Calculated properties

Calculations on trigonal In₂AgAu₃Sn₃ in P3m1 with SevenNet-0 (machine-learned potential) yield a volume of 25 Å³/atom.
With DFT-PBEsol, we obtain for β-beryllia (+3% biaxial strain in the (100) plane) a volume of 7 Å³/atom. As measured, unstrained BeO (P42/mnm) has a volume of 6.97 Å³/atom (diffraction).
With rev-vdW-DF2, we obtain for monoclinic MnO₄ in P2/m (spins alternating (100) planes) a volume of 10 Å³/atom.
Calculations on Cs2LiOsC6N6 in Fm-3m with MS1 yield a volume of 20 Å³/atom.
With DFT-r2SCAN, we obtain for monoclinic Ba₂SrWO₆ in C2/m a volume of 16 Å³/atom.
With DFT-HSE06, we obtain for monoclinic Zn₄SiGe₃O₁₂ in Cm (+3% biaxial strain in the (010) plane) a volume of 15 Å³/atom.
Calculations on orthorhombic HfSnO₄ in Pmn2₁ (+2% uniaxial strain along [001]) with DFT-r2SCAN yield a volume of 12 Å³/atom.
With DFT-r2SCAN, we obtain for orthorhombic indium tantalate in Cmcm (-1.6% biaxial strain in the (001) plane) a volume of 15 Å³/atom. As measured, unstrained InTaO4 (P2/c) has a volume of 11.98 Å³/atom (diffraction).